Q: What does r²SCAN+D3 give for FeSi-type OsSi (P213)?
A: The mean atomic volume is 13.3 A^3/atom.
Measurements on OsSi (P213) find a volume of 13.22 Å³/atom (diffraction).